Simulation summary

[DFT (r2SCAN)] AgLi₃Se₂ [R-3m] (remark: doubtful): mean atomic volume = 17.5 Å³ per atom
[PBE+D3(BJ)] AlVAs₂I₂ [Cm]: mean atomic volume = 26.0 Å³ per atom
[DFT-PBEsol] CaSrZr₂O₆ [P4/mmm]: mean atomic volume = 14.0 Å³ per atom
[AM05] Hf3ZrN2 [Amm2], at 15 GPa: mean atomic volume = 14.3 Å³ per atom
[rev-vdW-DF2] Ge3Si [C2/m]: mean atomic volume = 23.0 Å³ per atom
[DFT (r2SCAN)] SrCa₃Si₈ [C222], -2.4% uniaxial strain along [010]: mean atomic volume = 21.0 Å³ per atom
[PET-OMat-S (machine-learned potential)] TiMo₂SnS₈ [C2/m], +1.6% biaxial strain in the (001) plane: mean atomic volume = 21.6 Å³ per atom
[DFT-PBE] CrB-type calcium monosilicide, -1% uniaxial strain along [010]: mean atomic volume = 23.7 Å³ per atom; vs expt.: unstrained CaSi (Cmcm): volume 24.22 Å³/atom (diffraction)